LDA gives Ge₂Si₃C₃Sn₂ (P3m1, #156) a density of states within about 0.2 eV of the Fermi energy of 0.167 states/eV per atom.
LDA gives Li2N2S3O3 (C2) (+1% uniaxial strain along [100]) a computed band gap E_g of 0.35 eV.
PET-OMAD-S (machine-learned potential) predicts that HfZrAl (Ima2, #46) has a volume per atom of 20.1 A^3/atom.
vdW-DF predicts that BN (P6̄m2, #187) (+4.5% biaxial strain in the (0001) plane, other dimensions held) has a computed band gap E_g of 4.08 eV. Experiment gives unstrained BN (P-6m2) an optical gap of 6.04 eV (deep-UV cryogenic micro-photoluminescence of the exciton).
LDA predicts that a two-dimensional (2D) nanosheet of TiPtSe₂Te₂ (+4% uniaxial strain along a shortest lattice vector, other dimensions held) (remark: doubtful) has a work function Φ of 4.63 eV.
rev-vdW-DF2 gives SnCdSeTe (R3m, #160) a mass density of 6.575 g/cm^3, an avg. NN distance r_NN of 2.964 Å, an a-axis lattice constant of 4.300 Å, a unit-cell edge length c of 20.71 Å and an average distance from the Cd site to its 6 nearest neighbors of 2.969 Å.
PBEsol predicts that PbFCl-type LaOI (P4/nmm) (remark: doubtful: it relaxed to a cell whose proportions differ from the given one's by over 8%) has an elastic stiffness constant C33 of 16.90 GPa, an elastic stiffness constant C44 of 11.17 GPa and a ν_VRH of 0.201.
PBEsol gives TiTaNb₂ (Pmmm, #47) (on the lattice of TiTaW2) a computed band gap E_g of 0.00 eV.
PET-OMat-S+D3(BJ) (machine-learned potential) predicts that BiSbSe₃ (R3m, #160) has a G_VRH of 19.21 GPa, a VRH-averaged elastic modulus E of 49.48 GPa, an elastic stiffness constant C11 of 76.93 GPa, an elastic stiffness constant C12 of 24.95 GPa, an elastic stiffness constant C13 of 26.25 GPa and an elastic stiffness constant C33 of 48.85 GPa.
PBE+D3(BJ) gives WMoS₄ (P6̄m2, #187) (+1.5% biaxial strain in the (0001) plane) an a-axis lattice constant of 3.199 Å, a unit-cell edge length c of 12.06 Å, a mass density of 6.341 g/cm^3, an avg. NN distance r_NN of 2.414 Å, a d_min(S–first shell) of 2.411 Å and a first-shell S bond distance (max.) of 2.417 Å.
LDA gives HfS₂ (P6₃mc, #186) (remark: doubtful: it includes the strain energy of another functional's geometry) a ΔE_f of -1.69 eV/atom.
PBEsol predicts that YGaO₃ (R32, #155) has a computed band gap E_g of 3.16 eV.
PBE predicts that CdHgZn₂S₄ (Cm, #8) (at 3 GPa) has a computed band gap E_g of 0.91 eV.
rev-vdW-DF2 gives SnGe₃Se₄ (Pm, #6) (+3% biaxial strain in the (001) plane, other dimensions held) an avg. NN distance r_NN of 2.615 Å, a d_min(Sn–first shell) of 2.790 Å and a first-shell Sn bond distance (max.) of 2.810 Å.
PBEsol predicts that a sheet of Sb4Ga2Se6Te3 (remark: doubtful) has an EA of 4.53 eV.
PBEsol predicts that zinc-blende CdSe (F-43m) has a volume per atom of 28.2 A^3/atom. Experiment gives CdSe (P63mc) a volume of 28.05 Å³/atom (diffraction).
r²SCAN predicts that TaVO₅ (I4mm, #107) has a computed smallest valence-to-conduction band gap at the same k-point of 0.434 eV.
LDA predicts that fcc Ir has a volume per atom of 13.8 A^3/atom. Experiment gives Ir (Fm-3m) a volume of 14.15 Å³/atom (diffraction).
PBE gives TaNbN2 (P-3m1) (-2.4% biaxial strain in the (0001) plane) a lattice strain Δd/d_0 of the (0001) planes of 1.258 %.
PET-OMat-S (machine-learned potential) gives Ni₂In₂Bi (P3m1, #156) a volume per atom of 19.9 A^3/atom.
PBEsol predicts that Fe₃Pt₄Ni₅ (Pmmm, #47) (+2.4% uniaxial strain along [001]) has a net magnetization of 1.13 μ_B/atom.
GW (G₀W₀@PBE) predicts that stishovite (SiO2) (P42/mnm) (+2.4% uniaxial strain along [110]) has a computed band gap E_g of 7.54 eV. Experimentally, unstrained SiO2 (P42/mnm) has an optical gap of 8.75 eV (single crystal, 290 K, optical absorption threshold).
LDA predicts that ε-FeSi (-2% biaxial strain in the (111) plane) has a volume per atom of 10.2 A^3/atom.
LDA predicts that HfZrGe₂O₈ (I4̄, #82) (remark: doubtful) has a hole conductivity effective mass (directional harmonic mean) of 3.382 m_0.
PET-OMAD-S (machine-learned potential) predicts that Cd5S4Se (Cm) (+2% biaxial strain in the (010) plane) has a volume per atom of 25.9 A^3/atom.
MACE-MPA-0 (machine-learned potential) gives B₆N₅P (Cm, #8) (-1.2% biaxial strain in the (001) plane) a volume per atom of 6.8 A^3/atom.
r2SCAN+rVV10 predicts that TiSnTe₄ (P3m1, #156) has a mass density of 6.149 g/cm^3, an avg. NN distance r_NN of 2.858 Å, an a-axis lattice constant of 3.972 Å, a unit-cell edge length c of 13.38 Å and an average distance from the Ti site to its 6 nearest neighbors of 2.806 Å.
GFN1-xTB (tight binding) gives In₅P₄As (I4̄m2, #119) (-0.75% biaxial strain in the (001) plane) a volume per atom of 26.7 A^3/atom.
WC predicts that Ir₅Sn₇ (I4mm, #107) (-4.5% biaxial strain in the (001) plane) has a computed band gap E_g of 0.00 eV.
HSE06@PBE gives a two-dimensional (2D) nanosheet of Bi₂Se₂Te (-0.8% biaxial strain in its plane) an ionization energy of 6.09 eV.
r2SCAN+rVV10 gives Ge2Al2O5 (P-3m1) (on the lattice of Ge2Ga2O5) an electron effective mass m* of 0.66 m_0.
PBEsol predicts that ZrAg (R-3m) has a density of states within about 0.2 eV of the Fermi energy of 1.022 states/eV per atom, an average Fermi velocity of 4.058 10⁵ m/s, a G_VRH of 22.46 GPa, a VRH-averaged elastic modulus E of 62.86 GPa, an energy relative to the P4/nmm phase of 214.4 meV/atom and a ν_VRH of 0.400.